Calculated properties

Within DFT (r2SCAN), CaSO4 (calcium sulfate) (space group F-43m) (+1% axial strain in the [111] direction) (remark: without LO-TO splitting) is found to have an ω_max(Γ) of 1125 1/cm. Experiment gives unstrained CaSO4 (Cmcm) a highest zone-centre phonon of 1160 cm⁻¹ (Raman).

Within rSCAN, SnGeSi2O8 (space group Imm2) (remark: doubtful: it includes the strain energy of another functional's geometry) is found to have an E_form of -2.32 eV/atom.

Within DFT-PBE, CsSnClI2 (space group Pmmm) (-1% axial strain in the [010] direction) is found to have a mh* (harmonic average over directions) of 0.377 m_0.

GeSi2C2Sn (space group P3m1) was studied in DFT (r2SCAN), where its electronic DOS in a window of about ±0.2 eV centered on the Fermi energy equals 0.280 states/eV per atom.

CdZn3S2Se2 (space group P3m1) was studied in SevenNet-l3i5 (machine-learned potential), where its softest optical mode frequency at q = 0 (negative if unstable) equals 34.25 1/cm.

VWN2 (space group Imm2) (-2% axial strain in the [100] direction) was studied in r²SCAN+rVV10, where its electronic DOS in a window of about ±0.2 eV centered on the Fermi energy equals 0.491 states/eV per atom and its average vF equals 4.185 10⁵ m/s.

Si2N2O (space group Cmc21) was studied in GW (G0W0 from PBE), where its computed band gap equals 7.06 eV.

Within DFT-PBE, beta-PtAl is found to have a bulk modulus K of 186 GPa.

ZrSnPtSe6 (space group R3) (-0.8% biaxial strain in the (0001) plane) was studied in HSE06@PBE, where its computed band gap equals 1.27 eV.

Within MACE-MPA-0 (machine-learned potential), Cd3HgZnS5 (space group Cm) is found to have a bulk modulus K of 53 GPa.

AgGaSeTe (space group Cc) ((001)-plane biaxial strain: -2.4%) was studied in DFT-PBEsol (remark: doubtful: the gap is so narrow that the bands may be inverted), where its electron band mass equals 0.04 m_0.

fresnoite-type Ba2VSi2O8 was studied in PBE+U, where its E_form equals -3.23 eV/atom.

CuIn2SnO6 (space group P-6m2) (+0.5% biaxial strain in the (0001) plane) was studied in CHGNet 0.3.0 (machine-learned potential), where its E_strained − E_unstrained equals 0.386 meV per atom and its average in-plane normal stress (+ tensile, − compressive) equals 0.986 GPa.

LiYCo2F8 (space group I422) was studied in DFT (r2SCAN), where its largest on-site spin moment equals 2.770 μ_B.

Within DFT-PBE, zinc aluminate spinel is found to have a computed lowest direct bandgap of 4.099 eV.

Within SevenNet-0 (machine-learned potential), Ba3SiSe (space group Pm-3m) is found to have an atomic volume of 43.5 Å³/atom.

Within DFT-PBE, CrTaNbC3 (space group P3m1) (remark: doubtful) is found to have an atomic volume of 10.5 Å³/atom.

IrAgCdSn (space group P21) ((100)-plane biaxial strain: +1.6%) was studied in DFT-PBE, where its electronic DOS in a window of about ±0.2 eV centered on the Fermi energy equals 0.243 states/eV per atom, its E_strained − E_unstrained equals 3.412 meV per atom and its average in-plane normal stress (+ tensile, − compressive) equals 1.840 GPa.

Within DFT-PBEsol, Na2IrO3 (sodium iridate) (space group C2/m) is found to have an atomic volume of 11.3 Å³/atom.

Within DFT-PBEsol, Ba2ZrSnO6 (space group P4/mmm) is found to have a calculated density of 6.682 g/cc, an average nearest-neighbour interatomic distance of 2.243 Å, an a-axis length of 4.175 Å, a unit-cell parameter c of 8.279 Å and a mean distance between the zirconium site and the 4 closest atoms of 2.087 Å.

In2GaAl2P5 (space group R3m) ((10-10) in-plane biaxial strain of +1%, no out-of-plane cell relaxation) was studied in DFT-PBEsol, where its mh* (harmonic average over directions) equals 0.232 m_0, its E_strained − E_unstrained equals 2.517 meV per atom and its average in-plane normal stress (+ tensile, − compressive) equals 1.777 GPa.

Within DFT (LDA), ordered Ge0.25Si0.75 (space group Cm) (+1.5% axial strain in the [100] direction) is found to have a computed lowest direct bandgap of 0.633 eV.

SrCaHfZrO6 (space group F-43m) was studied in PET-MAD-S 1.6 (machine-learned potential), where its atomic volume equals 13.9 Å³/atom.

Ti3CN2 (space group C2/m) was studied in optB88-vdW, where its electronic DOS in a window of about ±0.4 eV centered on the Fermi energy equals 0.366 states/eV per atom.